{"compound": "Mg₂PtPb", "space_group": "P6₃/mmc", "system": "at 0.5 GPa", "method": "EAM (force field)", "cell volume per atom [Å^3/atom]": 22.9}
{"compound": "InGa₂AlO₆", "space_group": "R3", "system": "+1% uniaxial strain along [1-100]", "method": "DFT (PBEsol)", "electron effective mass [m0]": 0.24}
{"compound": "β-caesium lead triiodide", "system": "+1% biaxial strain in the (001) plane", "method": "PET-MAD-S 1.6+D3(BJ) (machine-learned potential)", "cell volume per atom [Å^3/atom]": 48.8, "lab value": "unstrained CsPbI3 (Pnma): volume = 44.39 Å³/atom (293 K, diffraction)"}
{"compound": "TiPdSi₂", "space_group": "Pmn2₁", "system": "+2% uniaxial strain along [100]", "method": "DFT (PBEsol)", "density of states N(E) averaged over approximately EF ± 0.2 eV [states/eV per atom]": 0.448}
{"compound": "molybdenum(IV) selenide (MoSe₂)", "system": "2D slab, on the lattice of MoS2", "method": "HSE06@PBE", "CBM depth below vacuum [eV]": 3.45}
{"compound": "dimagnesium silicate (Mg₂SiO₄)", "space_group": "P-3m1", "method": "DFT (PBEsol)", "ΔHf [eV per atom]": -2.87, "lab value": "Mg2SiO4 (forsterite, Pnma): formation enthalpy = -2178.5 kJ/mol (298 K)"}
{"compound": "Ge₅Si₇", "space_group": "Cm", "system": "+1% biaxial strain in the (001) plane, other dimensions held", "method": "GLLB-SC", "calculated minimum direct band gap [eV]": 1.028}
{"compound": "Mg2PdAg", "space_group": "P4/mmm", "system": "+1.2% biaxial strain in the (110) plane", "method": "DFT (PBE)", "cell volume per atom [Å^3/atom]": 17.6}